DFT results

According to r2SCAN, HfFeAl [Cmcm] has a theoretical band-gap energy of 0.0 eV.

At the r²SCAN+U level, a (001) slab of GeMoO4 [P2_12_12] shows a γ_surf of 1.3 J/m^2.

At the r2SCAN level, a (0001) slab of Li6Ta7N14 [R-3] shows a vacuum work function of 3.9 eV.

At the r2SCAN level, Mg3ZnSc8Se16 [P-4m2] shows a shear modulus G of 25 GPa and a modulus of elasticity of 66 GPa.

At the LDA level, chromium disilicide [I4/mmm] shows a shear modulus G of 187 GPa and a modulus of elasticity of 437 GPa. Measurements on CrSi2 (P6222) find a shear modulus of 147 GPa and a Young's modulus of 347 GPa.

According to r²SCAN+rVV10, TiFeIrGa [F-43m] has a theoretical smallest valence-to-conduction band separation at the same k-point of 0.21 eV.

At the PBEsol level, a (001) slab of La2AcS4 [Cmcm] shows a γ_surf of 0.6 J/m^2.

According to HSE06, delafossite-type CuNbN2 has a theoretical smallest valence-to-conduction band separation at the same k-point of 1.47 eV and a theoretical band-gap energy (incl. SOC) of 1.12 eV. In experiments on CuNbN2 (R-3m), the optical gap is 1.3 eV (optical absorption onset).